We ran DFT-r2SCAN on CaPtAl2 [R3m] (in the BaPtAl2 lattice) and found that its N(E) within ~0.2 eV of EF is 0.470 states/eV per atom, its Fermi velocity averaged over the Fermi surface is 6.525 10⁵ m/s, its free-carrier plasma energy averaged over all directions is 5.155 eV, its basal-plane Drude plasma energy ħω_p is 5.363 eV, its ħω_p,c is 4.714 eV and its orientationally averaged ρλ figure of merit is 14.61 10⁻¹⁶ Ω m².

When V3AgCu [I4mm] is calculated with DFT-r2SCAN, the N(E) within ~0.2 eV of EF is 0.787 states/eV per atom, the free-carrier plasma energy averaged over all directions is 3.748 eV, the basal-plane Drude plasma energy ħω_p is 3.969 eV, the ħω_p,c is 3.261 eV, the orientationally averaged ρλ figure of merit is 10.82 10⁻¹⁶ Ω m² and the basal-plane ρλ is 9.562 10⁻¹⁶ Ω m².

When TiNb2Ru5Al2 [P4/mmm] is calculated with DFT (LDA), the N(E) within ~0.2 eV of EF is 0.444 states/eV per atom.

When VWIr2 [Cmmm] is calculated with DFT-r2SCAN, the N(E) within ~0.2 eV of EF is 0.736 states/eV per atom, the Fermi velocity averaged over the Fermi surface is 4.991 10⁵ m/s, the free-carrier plasma energy averaged over all directions is 6.943 eV and the orientationally averaged ρλ figure of merit is 6.601 10⁻¹⁶ Ω m².

We ran HSE03 on Ni2Cd3 [P-3m1] and found that its N(E) within ~0.2 eV of EF is 0.411 states/eV per atom.

We ran DFT-PBEsol on epsilon1-copper germanide [Pmmn] (biaxially strained by +2% in the (010) plane) and found that its N(E) within ~0.2 eV of EF is 0.281 states/eV per atom and its average of the two in-plane principal stresses (tension taken as positive) is 3.679 GPa.

When Zr3CN2 [P-62m] is calculated with WC, the N(E) within ~0.2 eV of EF is 0.651 states/eV per atom.

When CaIn2Sn2 [P-3m1] (in the CaIn2Ge2 lattice) is calculated with DFT-r2SCAN, the N(E) within ~0.2 eV of EF is 0.142 states/eV per atom, the free-carrier plasma energy averaged over all directions is 2.741 eV, the basal-plane Drude plasma energy ħω_p is 3.031 eV, the ħω_p,c is 2.041 eV, the orientationally averaged ρλ figure of merit is 50.51 10⁻¹⁶ Ω m² and the basal-plane ρλ is 41.61 10⁻¹⁶ Ω m².

We ran DFT-PBEsol on AlPt2In [Pmm2] and found that its N(E) within ~0.2 eV of EF is 0.317 states/eV per atom and its Fermi velocity averaged over the Fermi surface is 8.353 10⁵ m/s.

We ran DFT-HSE06 on Hf2TaAu [P4/mmm] (remark: doubtful: it relaxed to a cell whose proportions differ from the given one's by over 8%) and found that its N(E) within ~0.2 eV of EF is 0.485 states/eV per atom and its Fermi velocity averaged over the Fermi surface is 5.658 10⁵ m/s.

When Cu [Fm-3m] (+1% uniaxial strain along [001]) is calculated with HISS, the N(E) within ~0.2 eV of EF is 0.209 states/eV per atom and the Fermi velocity averaged over the Fermi surface is 15.56 10⁵ m/s.

We ran DFT-HSE06 on Ca3In2Ga [Cmmm] and found that its N(E) within ~0.2 eV of EF is 0.344 states/eV per atom.

When Zr2SiP3 [P-4m2] is calculated with rev-vdW-DF2, the N(E) within ~0.2 eV of EF is 0.285 states/eV per atom.

We ran r2SCAN+rVV10 on BaZnGa2Al [I-4m2] and found that its N(E) within ~0.2 eV of EF is 0.315 states/eV per atom, its free-carrier plasma energy averaged over all directions is 4.655 eV, its basal-plane Drude plasma energy ħω_p is 5.023 eV, its ħω_p,c is 3.813 eV, its orientationally averaged ρλ figure of merit is 17.41 10⁻¹⁶ Ω m² and its basal-plane ρλ is 15.88 10⁻¹⁶ Ω m².

We ran AM05+SOC on LaPdMnGe2 [I-4m2] (under biaxial strain of +2% in the (110) plane, other dimensions fixed) and found that its N(E) within ~0.2 eV of EF is 0.476 states/eV per atom, its largest local spin magnetic moment μ_spin is 3.558 μB and its maximum on-site orbital magnetic moment (absolute value) is 0.014 μB.

When LuNiAs [P6_3/mmc] is calculated with DFT-PBEsol (remark: doubtful), the N(E) within ~0.2 eV of EF is 0.365 states/eV per atom.

We ran WC on Au2AgZn [P4/mmm] (external pressure of 4 GPa) and found that its N(E) within ~0.2 eV of EF is 0.266 states/eV per atom and its Fermi velocity averaged over the Fermi surface is 11.95 10⁵ m/s.

When Hf2NbPt [Fm-3m] is calculated with r2SCAN+D3(BJ), the N(E) within ~0.2 eV of EF is 1.056 states/eV per atom and the Fermi velocity averaged over the Fermi surface is 2.927 10⁵ m/s.

As measured, unstrained NiFe (alloy, Fm-3m) has an ordered moment of 2.6 μB (for Fe, neutron diffuse scattering). When L10 NiFe [P4/mmm] (+0.5% biaxial strain in the (110) plane) is calculated with vdW-DF2, the N(E) within ~0.2 eV of EF is 0.699 states/eV per atom, the spin polarization near EF is -49.46 %, the largest local spin magnetic moment μ_spin is 2.652 μB, the E_strain is 0.303 meV atom⁻¹ and the average of the two in-plane principal stresses (tension taken as positive) is 0.805 GPa.

When Ti6PtPd [Pm-3] is calculated with r2SCAN+SOC, the N(E) within ~0.2 eV of EF is 1.213 states/eV per atom.

We ran DFT-PBEsol on LaTaNi2Ge2 [P-3m1] and found that its N(E) within ~0.2 eV of EF is 0.741 states/eV per atom, its VRH shear modulus G is 64.52 GPa, its Hill Young's modulus EH is 166.2 GPa, its elastic stiffness coefficient c11 is 249.0 GPa, its elastic stiffness coefficient c12 is 97.57 GPa and its elastic stiffness coefficient c13 is 84.14 GPa.

When Zr2MoN [Immm] is calculated with DFT-PBEsol, the N(E) within ~0.2 eV of EF is 0.709 states/eV per atom, the Fermi velocity averaged over the Fermi surface is 3.159 10⁵ m/s, the free-carrier plasma energy averaged over all directions is 3.723 eV and the orientationally averaged ρλ figure of merit is 12.90 10⁻¹⁶ Ω m².

When NbNi2 [Fd-3m] is calculated with r2SCAN+SOC, the N(E) within ~0.2 eV of EF is 1.672 states/eV per atom.

We ran vdW-DF on AgSn2 [Fm-3m] (remark: doubtful) and found that its N(E) within ~0.2 eV of EF is 0.631 states/eV per atom and its Fermi velocity averaged over the Fermi surface is 9.483 10⁵ m/s.